Calculated properties

1. CuNiF6 (P-1, triclinic): HSE formation energy -1.67 eV per atom
2. Al2SiCN2 (R3m, rhombohedral): r²SCAN formation energy -1.16 eV per atom
3. Sn2GeBr5 (P-3m1): r2SCAN+rVV10 formation energy -0.68 eV per atom
4. Na2Cu4Te3 (P-3m1): r²SCAN formation energy -0.25 eV per atom
5. FePdF6 (P2/c): r²SCAN formation energy -2.02 eV per atom
6. BaFe2GeP (I4mm, tetragonal): r²SCAN formation energy -0.49 eV per atom
7. AgAl2Cl7 (C2, monoclinic): r2SCAN+rVV10 formation energy -1.59 eV per atom
8. Na5Cu4O9 (C2/m, monoclinic): r²SCAN formation energy -1.12 eV per atom
9. lepidocrocite (FeO2H) (Cmcm): r2SCAN+U formation energy -1.43 eV per atom; vs lab value: formation enthalpy = -549.6 kJ/mol (powder, 298.15 K, acid-solution calorimetry)
10. LaNbSiO (P4/nmm): r²SCAN formation energy -1.76 eV per atom
11. CrP (Pnma, orthorhombic): r²SCAN formation energy -0.57 eV per atom; vs lab value: formation enthalpy = -124 kJ/mol, or -0.643 eV per atom (give or take 0.044, at 298 K, by chemical transport)
12. GaNbBr6 (R-3, rhombohedral): r2SCAN+rVV10 formation energy -0.86 eV per atom
13. LiY2AsSe2 (P-3m1, trigonal): HSE formation energy -1.86 eV per atom
14. Zr3Ir3Bi2Sb (Imm2, orthorhombic): r2SCAN+D4 formation energy -0.89 eV per atom
15. NiMnO3 (R3c, rhombohedral): r²SCAN formation energy -1.68 eV per atom
16. Au3In2Bi (R-3m, rhombohedral): r²SCAN formation energy -0.18 eV per atom
17. Lu2ThS4 (Cmmm, orthorhombic): r²SCAN formation energy -2.11 eV per atom
18. K3SI (Pm-3m, cubic): r2SCAN+rVV10 formation energy -1.34 eV per atom
19. InNbO3 (Fd-3m): r²SCAN formation energy -2.28 eV per atom
20. BiCrSiO5 (C2/c, monoclinic): GGA-PBEsol formation energy -2.06 eV per atom
21. NaPO3 (P212121): HSE formation energy -2.29 eV per atom; vs lab value: (NaPO3)3 (Pnma): formation enthalpy = -878.6 kcal/mol (298 K)
22. BaSrCo2O4 (I-4): r2SCAN+U formation energy -2.03 eV per atom
23. U2CoOs (C2, monoclinic): r²SCAN formation energy -0.11 eV per atom
24. NbIBr3 (Cm, monoclinic): r2SCAN+rVV10 formation energy -0.92 eV per atom